DFT results

DFT-r2SCAN gives GaLa3O12Sc4 (P-1) a density of 5.185 g/cm3, a mean nearest-neighbour (NN) spacing of 2.024 angstrom, a lattice parameter a of 5.659 angstrom, a cell parameter along the b axis of 5.753 angstrom, a lattice parameter c of 8.533 angstrom and a ⟨d_NN⟩ (La site, 6-fold coordination) of 2.441 angstrom.
DFT-HSE06 predicts that dicopper selenide (Pn-3m) has a density of 4.745 g/cm3, a mean nearest-neighbour (NN) spacing of 2.271 angstrom, a lattice parameter a of 5.244 angstrom and a ⟨d_NN⟩ (Se site, 4-fold coordination) of 2.271 angstrom. Measurements on Cu2Se (cubic C1, Fm-3m) find a density of 6.84 g/cm³.
rev-vdW-DF2 predicts that ClSbSe (R3m) has a density of 4.597 g/cm3, a mean nearest-neighbour (NN) spacing of 2.823 angstrom, a lattice parameter a of 3.991 angstrom, a lattice parameter c of 18.56 angstrom and a ⟨d_NN⟩ (Sb site, 6-fold coordination) of 2.840 angstrom.
DFT-r2SCAN predicts that NaIr2 (Fd-3m) has a density of 13.40 g/cm3, a mean nearest-neighbour (NN) spacing of 2.764 angstrom, a lattice parameter a of 7.392 angstrom and a ⟨d_NN⟩ (Ir site, 6-fold coordination) of 2.613 angstrom.
DFT-r2SCAN gives Pd5SeZn (P4/mmm) a density of 10.26 g/cm3, a mean nearest-neighbour (NN) spacing of 2.602 angstrom, a lattice parameter a of 3.952 angstrom, a lattice parameter c of 7.010 angstrom and a ⟨d_NN⟩ (Zn site, 12-fold coordination) of 2.758 angstrom. When it is measured, a = 3.936, c = 6.913 Å (single crystal, 100 K, single-crystal synchrotron X-ray diffraction).
DFT-r2SCAN predicts that Pd3SiZr2 (R-3m) has a density of 8.847 g/cm3, a mean nearest-neighbour (NN) spacing of 2.691 angstrom, a lattice parameter a of 5.308 angstrom, a lattice parameter c of 12.23 angstrom and a ⟨d_NN⟩ (Pd site, 12-fold coordination) of 2.826 angstrom.
DFT-PBEsol predicts that CuInY (P6_3/mmc) has a density of 7.113 g/cm3, a mean nearest-neighbour (NN) spacing of 2.807 angstrom, a lattice parameter a of 4.564 angstrom, a lattice parameter c of 6.918 angstrom and a ⟨d_NN⟩ (Y site, 14-fold coordination) of 3.196 angstrom.
DFT-r2SCAN predicts that NiPt2Sc (P4/mmm) has a density of 13.90 g/cm3, a mean nearest-neighbour (NN) spacing of 2.737 angstrom, a lattice parameter a of 3.940 angstrom, a lattice parameter c of 3.801 angstrom and a ⟨d_NN⟩ (Sc site, 12-fold coordination) of 2.754 angstrom.